According to PBEsol+D3(BJ), SnC (space group P63mc) has a volume of 15.6 A^3/atom.
At the PBEsol level, orthorhombic MoWN₂ (space group Pmm2) shows a volume of 10.0 A^3/atom.
According to LDA, orthorhombic NbMo (space group Cmmm) ((001) in-plane biaxial strain of -1%) has a volume of 15.8 A^3/atom.
At the PBE level, rhombohedral NaNbS₃ (space group R3c) shows a volume of 22.1 A^3/atom.
According to optB88-vdW, rhombohedral InGaN₂ (space group R3m) has a volume of 14.1 A^3/atom.
At the PBE level, hexagonal LiPd (space group P6̄m2) shows a volume of 14.2 A^3/atom. Experiment gives LiPd (P-6m2) a volume of 13.85 Å³/atom (diffraction).
At the Stillinger-Weber (force field) level, Zn2CdTe3 (space group Cmc21) shows a volume of 30.1 A^3/atom.
At the MACE-MPA-0 (machine-learned potential) level, CaBrCl (space group P2/m) (-2.4% biaxial strain in the (001) plane) shows a volume of 31.0 A^3/atom.
At the PET-OMat-S+D3(BJ) (machine-learned potential) level, cubic perovskite SrZrO₃ (at a pressure of 5 GPa) shows a volume of 13.9 A^3/atom. When SrZrO3 (Pnma) at ambient pressure is measured, the volume is 13.79 Å³/atom (diffraction).
According to PBE, Hf2TiN3 (space group C2/m) (Immm order) has a volume of 11.1 A^3/atom.
At the PBE+D3(BJ) level, α-SnO ((001) in-plane biaxial strain of +2.4%) shows a volume of 18.0 A^3/atom. When unstrained SnO (P4/nmm) is measured, the volume is 17.48 Å³/atom (diffraction).
According to MACE-MPA-0 (machine-learned potential), HfTaNb2C4 (space group C2/m) (-2% biaxial strain in the (001) plane) has a volume of 11.3 A^3/atom.
According to PBE, hexagonal TaNbC₂ (space group P6̄m2) has a volume of 13.2 A^3/atom.
According to revTPSS, orthorhombic WMo (space group Cmmm) ((001) in-plane biaxial strain of -4.5%) has a volume of 14.9 A^3/atom.
According to PBEsol, tetragonal PbTiO3 (space group P4mm) (+0.8% uniaxial strain along [110]) has a volume of 12.5 A^3/atom. Measurements on unstrained PbTiO3 (P4mm) find a volume of 12.62 Å³/atom (298 K, diffraction).
According to r2SCAN, monoclinic Ta₃Nb₄VN₈ (space group Cm) ((001) in-plane biaxial strain of -2.4%) has a volume of 10.2 A^3/atom.